Computed values

Formula & Symmetry & Case & Method & Remark & Result & expt. \\
\hline
tetragonal BaTiO3 & P4mm & +1% uniaxial strain along [001] & DFT (PBE) & without LO-TO splitting & highest zone-center phonon frequency 571 cm-1 & unstrained BaTiO3 (tetragonal perovskite, P4mm): highest zone-centre phonon = 520 cm⁻¹ (powder, 300 K, Raman spectroscopy) \\
Ta2O5 & Cmmm & started as P2/m & DFT (PBEsol) & without LO-TO splitting & highest zone-center phonon frequency 855 cm-1 & - \\
LiScVS4 & P2/m & on the lattice of LiScNbS4 & DFT (PBEsol) & - & density of states within about 0.2 eV of the Fermi level 0.570 states/eV per atom; spin polarisation near the Fermi level 94.71 %; largest spin moment on one atom 1.056 μB & - \\
MgPd & R-3m & - & DFT (PBE) & - & volume 17.2 Å³/atom & MgPd (Pm-3m): volume = 15.78 Å³/atom (diffraction) \\
lonsdaleite silicon & - & (0001) plane strained biaxially by +4.5%, remaining dimensions unchanged & SCC-DFTB (tight binding) & - & hole mass (harmonic mean over directions) 0.095 m_e; energy relative to the unstrained cell 58.01 meV/atom; mean in-plane stress, positive in tension 9.282 GPa & unstrained Si (Fd-3m): hole mass = 0.56 m_e (averaged value) \\
Hf3NbO8 & P2/m & +3% [010] uniaxial strain & r2SCAN meta-GGA & - & longest distance from Hf to its first shell of neighbours 2.109 Å; mean transverse strain -0.991 % & - \\
NbBiSr2O6 & Pmm2 & - & HSE06@PBE & - & calculated band gap 2.78 eV & - \\
CoNi3GeSi3 & Pm & +1% biaxial strain in the (001) plane & DFT (PBEsol) & doubtful: the average over energy may be far from the value at the Fermi level itself, and can even change the other way & density of states within about 0.2 eV of the Fermi level 0.285 states/eV per atom & - \\
SnSe2 (tin diselenide) & - & freestanding sheet, uniaxial ΔL/L0 = +1.2% along the in-plane direction orthogonal to a shortest lattice vector & DFT (PBE) & without LO-TO splitting & highest zone-center phonon frequency 248 cm-1 & - \\
Ti2WHfO8 & Pmm2 & biaxial ε∥ = -0.75%, (001) plane & DFT (PBEsol) & - & volume 17.3 Å³/atom & - \\
ordered LiCl0.75Br0.25 & C2/m & biaxial ε∥ = +1.5%, (001) plane & DFT (PBEsol) & - & longest distance from Br to its first shell of neighbours 2.681 Å; strain normal to the (001) plane -0.904 % & - \\
V2Ti2WC5 & R3m & biaxial ε∥ = +1.6%, (0001) plane & GFN1-xTB (tight binding) & - & volume 9.3 Å³/atom & - \\
ZrSSe & - & freestanding sheet, cell parameters taken from SnSSe & HSEsol & - & calculated smallest direct gap 1.394 eV & - \\
C15 MgZn2 & Fd-3m & - & RPBE & - & density of states within about 0.2 eV of the Fermi level 0.234 states/eV per atom & - \\
NbBiS2Se2 & - & freestanding sheet, in-plane εxx = εyy = +1.5% & DFT (PBEsol) & - & calculated band gap 0.42 eV & - \\
MoTi3 & Fm-3m & - & MACE-MPA-0 (machine-learned potential) & - & formation energy 0.00 eV/atom & - \\